Calculated properties

According to HSE06, the (110) face of RhNiCuZn (#216) (4.1 Å film) (remark: doubtful: it includes the strain energy of another functional's geometry) has a γ_surf of 1.14 J/m^2.

At the r2SCAN+D3(BJ) level, a sheet of BiSBr (P21/m) (1 layer) shows a calculated smallest direct gap of 2.547 eV. In experiments on BiSBr (Pnma), the smallest direct gap is 1.97 eV (nanostructure, diffuse reflectance).

At the HSE06+D3(BJ) level, Hf₄SSeTe₆ (#6) shows a ΔEf of -0.99 eV atom⁻¹.

According to vdW-DF3-opt1, MgPt5Ag2 (I4/mmm) has a calculated band-gap energy of 0.00 eV.

At the rev-vdW-DF2 level, the (001) face of Pb₂PdCl₆ (#14) (12.1 Å film) shows a VBM depth below vacuum of 6.37 eV.

According to rev-vdW-DF2, V_Sn⁰ in SnPtS₃Te (#156) (24-atom cell) has a density of electronic states g(E) within roughly 0.4 eV on either side of the Fermi level of 0.215 states/eV per atom.

At the r²SCAN level, NbVInC (#164) shows a density of electronic states g(E) within roughly 0.4 eV on either side of the Fermi level of 0.557 states/eV per atom.

At the r2SCAN+rVV10 level, a neutral Pd-on-Te antisite (site 1 of 5) in Zr2Pd3Te10 (P-1) (30-atom cell, from the pure elements) (remark: doubtful: it includes the strain energy of another functional's geometry) shows a defect formation enthalpy ΔHf of 0.93 eV.

At the PET-OMat-S (machine-learned potential) level, Cu_Ge in Ba₂Ga₃Al₄Ge (#115) (1 in 4) shows a substitution energy of 0.12 eV.

At the GGA-PBEsol level, the (100) face of SrAgCu (#119) (8.5 Å film) shows a density of electronic states g(E) within roughly 0.2 eV on either side of the Fermi level of 0.541 states/eV per atom.

At the SCAN level, Ti2AlC MAX phase (P63/mmc) shows a density of electronic states g(E) within roughly 0.4 eV on either side of the Fermi level of 0.362 states/eV per atom.

According to r²SCAN, Sn_Ga (site 2 of 6) in a sheet of Ga₆Te₅Se (1 in 18) (remark: doubtful) has a substitution energy of 1.22 eV.